Simulation summary

r2SCAN meta-GGA gives CdPb2SeTe2 [#156] (remark: without LO-TO splitting) a highest zone-center phonon of 145 cm-1. SevenNet-0 (machine-learned potential) predicts that lithium zinc fluoride (LiZnF3) [#62] (remark: without LO-TO splitting) has a highest zone-center phonon of 474 cm-1. DFT (PBE) predicts that In3PAs2 [I-4m2] (remark: without LO-TO splitting) has a highest zone-center phonon of 284 cm-1. PET-MAD-S 1.6+D3(BJ) (machine-learned potential) gives PbSiN2 [R3m] (remark: without LO-TO splitting) a highest zone-center phonon of 947 cm-1. MACE-MPA-0 (machine-learned potential) gives SnSi2C3 [#156] (remark: without LO-TO splitting) a highest zone-center phonon of 801 cm-1. MACE-MPA-0 (machine-learned potential) predicts that intermetallic NiAg9 [#187] (remark: without LO-TO splitting) has a highest zone-center phonon of 186 cm-1. PBE+D3(BJ) predicts that BeBr2 [Ibam] (+1.5% uniaxial strain along [001]) (remark: without LO-TO splitting) has a highest zone-center phonon of 585 cm-1. Measurements on unstrained BeBr2 (Ibam) find a highest zone-centre phonon of 585 cm⁻¹ (powder, Raman spectroscopy). DFT (PBEsol) gives BaSrZr2O6 [Amm2] (remark: without LO-TO splitting) a highest zone-center phonon of 755 cm-1. DFT (PBEsol) gives cesium vanadium bromide (CsVBr3) [#194] (remark: not the ground state; without LO-TO splitting) a highest zone-center phonon of 288 cm-1. DFT (PBEsol) predicts that wurtzite GeC (at p = 3 GPa) (remark: without LO-TO splitting) has a highest zone-center phonon of 769 cm-1. DFT-LDA gives rubidium cadmium fluoride (RbCdF3) [#221] (remark: without LO-TO splitting) a highest zone-center phonon of 457 cm-1. DFT (PBE) gives hexagonal ZnSe (+2.4% (10-10) biaxial strain, out-of-plane dimension fixed) (remark: without LO-TO splitting) a highest zone-center phonon of 185 cm-1. Experiment gives unstrained ZnSe (zinc blende, F-43m) a highest zone-centre phonon of 205 cm⁻¹ (powder, 300 K, Raman scattering). SevenNet-0 (machine-learned potential) gives intermetallic Zn2PtGa [#216] (remark: without LO-TO splitting) a highest zone-center phonon of 142 cm-1. PET-MAD-S 1.6 (machine-learned potential) gives SrPbTi2O6 [P4/mmm] (+0.75% biaxial strain in the (001) plane) (remark: without LO-TO splitting) a highest zone-center phonon of 719 cm-1. SevenNet-0 (machine-learned potential) predicts that HfSiO4 [#12] (remark: without LO-TO splitting) has a highest zone-center phonon of 1024 cm-1. In experiments on HfSiO4 (I41/amd), the highest zone-centre phonon is 1018 cm⁻¹ (Raman spectroscopy). PET-OMAD-S (machine-learned potential) predicts that yttrium lead tantalum oxide (YPb2TaO6) [#38] (remark: without LO-TO splitting) has a highest zone-center phonon of 767 cm-1. r2SCAN meta-GGA predicts that Sc2InN3 [Immm] (-3.6% uniaxial strain along [100]) (remark: without LO-TO splitting) has a highest zone-center phonon of 594 cm-1. MACE-MPA-0 (machine-learned potential) predicts that GeSi4C5 [#82] (remark: without LO-TO splitting) has a highest zone-center phonon of 814 cm-1. PET-OMAD-S+D3(BJ) (machine-learned potential) gives Y2ScInN4 [I4/mmm] (-2% biaxial strain in the (110) plane) (remark: without LO-TO splitting) a highest zone-center phonon of 599 cm-1. PBE+D4+SOC predicts that t-Te (remark: without LO-TO splitting) has a highest zone-center phonon of 125 cm-1. Experiment gives it a highest zone-centre phonon of 140 cm⁻¹ (trigonal, 300 K, Raman scattering). MACE-MPA-0 (machine-learned potential) predicts that RuCoNiAl6 [P3m1] (remark: without LO-TO splitting) has a highest zone-center phonon of 295 cm-1. DFT (PBEsol) predicts that scandium indium nitride (ScInN2) [#166] (at p = 4 GPa) (remark: without LO-TO splitting) has a highest zone-center phonon of 596 cm-1. EAM (force field) gives Ni2Cu3Al [Pm] (remark: without LO-TO splitting) a highest zone-center phonon of 339 cm-1. MACE-MPA-0+D3(BJ) (machine-learned potential) gives Ga3AsSb2 [#119] (uniaxially strained by +2.4% along [001], zero transverse strain) (remark: without LO-TO splitting) a highest zone-center phonon of 228 cm-1. PET-OMat-S (machine-learned potential) gives hexagonal close-packed Rh (+1.6% axial strain in the [11-20] direction) (remark: without LO-TO splitting) a highest zone-center phonon of 246 cm-1. DFT (PBEsol) predicts that wolframite-type ScTaO4 ((001) in-plane biaxial strain of -1.5%) (remark: without LO-TO splitting) has a highest zone-center phonon of 834 cm-1. PET-OMat-S (machine-learned potential) gives magnesium cadmium zinc telluride (Mg3Cd2Zn3Te8) [#35] (remark: without LO-TO splitting) a highest zone-center phonon of 272 cm-1. PET-OMat-S (machine-learned potential) gives intermetallic TiCoCuPt [#99] (remark: without LO-TO splitting) a highest zone-center phonon of 224 cm-1. MACE-MPA-0 (machine-learned potential) gives rock salt InN [#225] (-2.25% (001) biaxial strain, out-of-plane dimension fixed) (remark: without LO-TO splitting) a highest zone-center phonon of 301 cm-1. When InN (F-43m) is measured, the highest zone-centre phonon is 457 cm⁻¹ (film, Raman scattering). bond-order (force field) predicts that Cd2ZnTe3 [Imm2] (-1% biaxial strain in the (010) plane) (remark: without LO-TO splitting) has a highest zone-center phonon of 237 cm-1. r2SCAN meta-GGA gives lanthanum silicide (LaSi2) [#139] (remark: without LO-TO splitting) a highest zone-center phonon of 520 cm-1. PET-MAD-S 1.6 (machine-learned potential) predicts that L10 PdZn [#123] (+0.8% axial strain in the [001] direction) (remark: without LO-TO splitting) has a highest zone-center phonon of 199 cm-1.